First-principles data

In the lab, PtSi (Pnma) shows a formation enthalpy of -120 kJ/mol (298.15 K). We ran MS2 on platinum silicide (PtSi) (space group P63mc, no. 186) (remark: doubtful: it includes the strain energy of another functional's geometry) and found that its formation enthalpy is -0.09 eV atom⁻¹. When magnesium zinc oxide (MgZn2O3) (space group P3m1, no. 156) is calculated with optB86b-vdW (remark: doubtful: it includes the strain energy of another functional's geometry), the formation enthalpy is -2.01 eV atom⁻¹. When K2PtF6 (P-3m1) is measured, the formation enthalpy is -2055 kJ/mol (at 298 K, by solution calorimetry). When potassium platinum fluoride (K2PtF6) (space group P-3m1, no. 164) is calculated with PET-MAD-S 1.6+D3(BJ) (machine-learned potential), the formation enthalpy is -2.42 eV atom⁻¹. When a 2D sheet of MoWS2Te2 is calculated with PET-OMAD-S (machine-learned potential), the formation enthalpy is -0.47 eV atom⁻¹. We ran GGA-PBEsol on hafnium niobium titanium silicide (HfNbTi2Si4) (space group Pmmm, no. 47) and found that its formation enthalpy is -0.53 eV atom⁻¹. We ran GGA-PBE on strontium aluminum tin oxide (SrAl2SnO6) (space group R32, no. 155) and found that its formation enthalpy is -2.43 eV atom⁻¹. When Zr3Ge3N8 (space group R-3m, no. 166) is calculated with SevenNet-0 (machine-learned potential), the formation enthalpy is -0.64 eV atom⁻¹. When indium gallium aluminum arsenide (InGa3Al2As6) (space group P3m1, no. 156) is calculated with r2SCAN meta-GGA, the formation enthalpy is -0.48 eV atom⁻¹. When Li2PNbS6 (space group R3, no. 146) is calculated with GGA-PBE, the formation enthalpy is -0.66 eV atom⁻¹. When NbTi3Si3Ge (space group Pm, no. 6) is calculated with GGA-PBEsol, the formation enthalpy is -0.54 eV atom⁻¹. When thallium tin selenide (Tl2SnSe3) (space group P-1, no. 2) is calculated with rSCAN (remark: doubtful: it includes the strain energy of another functional's geometry), the formation enthalpy is -0.46 eV atom⁻¹. We ran AM05 on zirconium titanium molybdenum silicide (ZrTiMo2Si4) (space group Pmm2, no. 25) (remark: doubtful: it includes the strain energy of another functional's geometry) and found that its formation enthalpy is -0.41 eV atom⁻¹. When nickel cobalt sulfide (NiCo2S4) (space group Fd-3m, no. 227) is calculated with DFT-LDA (remark: doubtful: it includes the strain energy of another functional's geometry), the formation enthalpy is -0.73 eV atom⁻¹. When yttrium telluride (YTe) (space group P-6m2, no. 187) is calculated with DFT-LDA, the formation enthalpy is -1.41 eV atom⁻¹. Experimentally, GaP (sphalerite, F-43m) has a formation enthalpy of -24.8 kcal/mol (298 K, from cell with red phosphorus, emf). We ran GGA-PBEsol on B1 GaP and found that its formation enthalpy is -0.06 eV atom⁻¹. We ran MACE-MPA-0 (machine-learned potential) on BaSrZrTiO6 (space group Pmmm, no. 47) and found that its formation enthalpy is -3.29 eV atom⁻¹. We ran revPBE on barium strontium zirconium oxide (BaSrZr2O6) (space group Amm2, no. 38) (remark: doubtful: it includes the strain energy of another functional's geometry) and found that its formation enthalpy is -3.11 eV atom⁻¹. We ran PET-MAD-S 1.6 (machine-learned potential) on Hf2W (space group Cmmm) and found that its formation enthalpy is 0.16 eV atom⁻¹. We ran GGA-PBEsol on Ge11Sn3 (space group Cm) and found that its formation enthalpy is 0.03 eV atom⁻¹. We ran PET-OMat-S (machine-learned potential) on zirconium niobium nitride (ZrNbN2) (space group P-6m2, no. 187) and found that its formation enthalpy is -1.33 eV atom⁻¹. We ran GGA-PBE on BaSnO2Cl2 (space group P4mm, no. 99) (remark: doubtful: it includes the strain energy of another functional's geometry) and found that its formation enthalpy is -1.64 eV atom⁻¹. We ran WC on Zn6S2Se3Te (space group P3m1, no. 156) and found that its formation enthalpy is -0.63 eV atom⁻¹. When ordered In0.5Ga0.5As (space group P3m1, no. 156) is calculated with BLYP+D3, the formation enthalpy is -0.37 eV atom⁻¹. We ran PET-OMat-S (machine-learned potential) on vanadium silicide (VSi) (space group Cmmm, no. 65) and found that its formation enthalpy is -0.31 eV atom⁻¹. We ran PET-MAD-S 1.6 (machine-learned potential) on SnAl2 intermetallic (space group Immm, no. 71) and found that its formation enthalpy is 0.22 eV atom⁻¹. When ordered Sc0.8Al0.2N (space group R-3m, no. 166) is calculated with optB86b-vdW (remark: doubtful: it includes the strain energy of another functional's geometry), the formation enthalpy is -1.98 eV atom⁻¹. We ran PET-OMat-S (machine-learned potential) on PdCo3 (space group R-3m) and found that its formation enthalpy is 0.08 eV atom⁻¹. When HfCrN2 (space group P-6m2) is calculated with SevenNet-l3i5 (machine-learned potential), the formation enthalpy is -0.80 eV atom⁻¹. When tantalum nickel arsenide (TaNi4As2) (space group P42/mnm, no. 136) is calculated with GGA-PBE, the formation enthalpy is -0.25 eV atom⁻¹. When ordered CdS0.5Se0.5 (space group P-4m2, no. 115) is calculated with PET-OMat-S (machine-learned potential), the formation enthalpy is -0.63 eV atom⁻¹. When HfMoCN (space group R3m, no. 160) is calculated with GGA-PBE, the formation enthalpy is -0.76 eV atom⁻¹. When SiGeO4 (space group P63mc) is calculated with GGA-PBEsol, the formation enthalpy is -2.10 eV atom⁻¹.